Calculated properties

HfGa2 (Cmcm) by BEEF-vdW => volume per atom 18.2 Å³/atom; vs experiment: HfGa2 (I41/amd): volume = 17.36 Å³/atom (diffraction)
Mg2AuRh (Fm-3m) by HSE06 => theoretical VBM–CBM gap 0.00 eV
LaBiAl2O6 (Imm2) by r2SCAN => ΔH_f -2.93 eV atom⁻¹
WC-type molybdenum phosphide by HSE06 (remark: without LO-TO splitting) => highest optical phonon frequency at Γ 423 cm⁻¹; vs experiment: highest zone-centre phonon = 409 cm⁻¹ (single crystal, Raman at room temperature)
Li2ThSnSe4 (P2/m) by TPSSh => theoretical minimum direct band gap 1.549 eV
LaPtAs (I41md), -1.5% (110) biaxial strain by PBEsol => lowest q = 0 optical phonon frequency ν_opt (minus sign if imaginary) 34.13 cm⁻¹
Ni2CuGa4 (I4/mmm) by LDA => volume per atom 13.1 Å³/atom
CrCuSe4 (P2/m), on the lattice of CrAuSe4 by PBEsol => electronic density of states near the Fermi level (within about 0.4 eV) 0.372 states/eV per atom, ω_max(Γ) of the simulation cell 257.4 cm⁻¹, largest atomic spin magnetic moment 2.652 μB
ScBrI2 (C2/m) by LDA => B_0 22 GPa
lead(IV) oxide (I4/m), uniaxially strained by -4.5% along [110] by CHGNet 0.3.0 (machine-learned potential) (remark: without LO-TO splitting) => highest optical phonon frequency at Γ 551 cm⁻¹; vs experiment: unstrained PbO2 (P42/mnm): highest zone-centre phonon = 653 cm⁻¹ (Raman)
β-Ga2Se3 (Cc), +1.6% biaxial strain in the (001) plane, other dimensions held by PBEsol => strain energy E_s 2.934 meV atom⁻¹, average in-plane stress (tensile positive) 1.143 GPa
AgBSe2 (I-42d) by r2SCAN => volume per atom 19.1 Å³/atom
SnGeSi6 (Pmm2), at 1 GPa by PBEsol (remark: doubtful: the gap is so narrow that the bands may be crossed or inverted) => theoretical minimum direct band gap 0.237 eV
Ga3AlP3As (Cm) by PBEsol => ΔH_f -0.42 eV atom⁻¹
Ta2Fe3Mn (R-3m) by HSE06 (remark: without LO-TO splitting) => highest optical phonon frequency at Γ 393 cm⁻¹
wurtzite MgTe (P63mc) by HSE06+BSE => n(589 nm) with excitonic effects 2.743
GeClBr (C2/m), at 2 gigapascals by r²SCAN+rVV10 => volume per atom 25.9 Å³/atom
HfTi2Mo (Immm) by r2SCAN => lowest q = 0 optical phonon frequency ν_opt (minus sign if imaginary) 104.8 cm⁻¹
PtZn3 (Pmm2) by HSE06 => lowest q = 0 optical phonon frequency ν_opt (minus sign if imaginary) 85.00 cm⁻¹
AlGeTe (R-3m) by PET-OMat-S+D3(BJ) (machine-learned potential) => lowest q = 0 optical phonon frequency ν_opt (minus sign if imaginary) 39.67 cm⁻¹
Sr6Bi3I2Br (C2/m) by r²SCAN+D3(BJ)-ATM => ΔH_f -1.61 eV atom⁻¹
CoNiCu (P4mm) by HISS => electronic density of states near the Fermi level (within about 0.2 eV) 0.292 states/eV per atom, spin polarisation near the Fermi level -33.40 %, largest atomic spin magnetic moment 2.336 μB
PdPbF6 (R-3), -2% (0001) biaxial strain by r2SCAN (remark: without LO-TO splitting) => highest optical phonon frequency at Γ 566 cm⁻¹
Sc3N (R-3c) by r2SCAN => volume per atom 18.1 Å³/atom